Calculations on PtIr2Cu3 (P-6m2) (+1.5% biaxial strain in the (0001) plane) with rev-vdW-DF2 yield a volume of 13.8 Å³/atom.
With DFT-LDA, we obtain for NbMnRuIr (F-43m) (+1% biaxial strain in the (111) plane, other dimensions held) a net magnetic moment of 1.19 μB/atom.
With r2SCAN meta-GGA, we obtain for Sc2TaTi3Fe6 (I4mm) a density of 7.627 g/cm³, a mean distance to the nearest neighbour of 2.559 Å, a lattice constant a of 4.235 Å, a lattice constant c of 18.20 Å, a mean distance from Ti to its 8 nearest neighbours of 2.557 Å and a mean distance from Ta to its 8 nearest neighbours of 2.560 Å.
Calculations on tetragonal PdPtB2 (I-4m2, No. 119) (pressurized to 4.5 GPa) with r2SCAN+SOC yield a density of states within about 0.2 eV of the Fermi level of 0.154 states/eV per atom and a mean Fermi velocity of 5.914 10⁵ m/s.
Calculations on tetragonal CaMg3La2 (P4/mmm, No. 123) (same cell size and shape as SrMg3La2) with r2SCAN meta-GGA yield a phonon-limited resistivity at 300 K of 63.1 μΩ cm.
Calculations on tetragonal LuPO4 (P4/nbm, No. 125) with DFT-LDA (remark: doubtful: it includes the strain energy of another functional's geometry) yield a formation energy of -3.27 eV/atom. When LuPO4 (I41/amd) is measured, the formation enthalpy is -1956 kJ/mol (powder, 298.15 K, oxide-melt solution calorimetry).
With r2SCAN+SOC, we obtain for tetragonal Li2ZnGeS4 (I-42m, No. 121) (remark: doubtful) a mean electron effective mass of 0.42 m_e.
Calculations on monoclinic Rb2K2AuICl2 (P2/m, No. 10) with MACE-MPA-0 (machine-learned potential) yield a shear modulus (Hill average) of 6.58 GPa, a Young's modulus (Hill average) of 17.02 GPa, a highest zone-centre vibration of the computed cell of 129.0 cm⁻¹, an energy of mixing from Rb4AuICl2 and K4AuICl2 in the P2/m structure of 7.912 meV/atom, a Poisson's ratio (Hill average) of 0.293 and a longitudinal speed of sound in a polycrystal of 2.586 km/s.
Calculations on hexagonal ScTa2Zn6 (P6/mmm, No. 191) with DFT (PBEsol) yield a formation energy of -0.10 eV/atom.
With HSE06 hybrid DFT, we obtain for Fe5Rh (C2/m) a calculated band gap of 0.00 eV.
With HSE06 hybrid DFT, we obtain for Y3LiAl2 (P4/mmm) (on the lattice of Sc3LiAl2) a calculated band gap of 0.00 eV.
With DFT-LDA, we obtain for Ta3Nb5Pt2 (Amm2) (+2.4% shear strain between [010] and [100]) a calculated band gap of 0.00 eV.
With r2SCAN meta-GGA, we obtain for Zr2AsP (R3m) (remark: doubtful) a phonon-limited resistivity at 300 K of 45.2 μΩ cm.
Calculations on Cu2ZnSnSe4 (I-42m) (-2.4% uniaxial strain along [110], other dimensions held) with PET-OMAD-S (machine-learned potential) yield a lowest optical phonon at the zone centre (negative if imaginary) of 55.39 cm⁻¹.
With DFT (PBEsol), we obtain for tetragonal PdNi2Al (P4/mmm, No. 123) (pressurized to 5 GPa) (remark: without LO-TO splitting) a highest zone-center phonon frequency of 327 cm-1.
Calculations on tetragonal ZrFeNiSi2 (I-4m2, No. 119) with r2SCAN meta-GGA yield a lowest optical phonon at the zone centre (negative if imaginary) of 165.7 cm⁻¹.